{"compound": "Ir1 Na2 O6 Te1", "space_group": "R3", "method": "r²SCAN", "volume [Å³ per atom]": 12.7}
{"compound": "In6 Pd6 Sr1", "space_group": "Immm", "method": "r²SCAN", "volume [Å³ per atom]": 19.4}
{"compound": "Cs3 O3 Sb1", "space_group": "P2_13", "method": "r²SCAN+rVV10", "volume [Å³ per atom]": 26.7, "lab value": "volume = 27.24 Å³/atom (293 K, diffraction)"}
{"compound": "Mn1 S4 Ti1 Zn1", "space_group": "Imma", "method": "r²SCAN", "volume [Å³ per atom]": 18.9}
{"compound": "Ba3 Mg2 Sn9", "space_group": "Immm", "method": "r²SCAN", "volume [Å³ per atom]": 31.4}
{"compound": "Ga3 Ni1 Ru2 Sc3", "space_group": "P-62m", "method": "r²SCAN", "volume [Å³ per atom]": 16.1}
{"compound": "F6 Mg1 Tl2 V1", "space_group": "Fm-3m", "method": "r²SCAN+U", "volume [Å³ per atom]": 14.1}
{"compound": "Cl2 Gd1 O2 Sm1", "space_group": "P4mm", "method": "r²SCAN", "volume [Å³ per atom]": 17.6}
{"compound": "NaInSn2F8", "space_group": "P2/m", "method": "r²SCAN+rVV10", "volume [Å³ per atom]": 15.2}
{"compound": "YMg30CoO32", "space_group": "P4/mmm", "method": "r²SCAN+U", "volume [Å³ per atom]": 9.5}
{"compound": "Mn1 Ni5 Rh4", "space_group": "C2/m", "method": "r²SCAN", "volume [Å³ per atom]": 12.4}
{"compound": "Ge3 Ti5", "space_group": "P6_3/mcm", "method": "r²SCAN", "volume [Å³ per atom]": 16.0, "lab value": "volume = 16.06 Å³/atom (diffraction)"}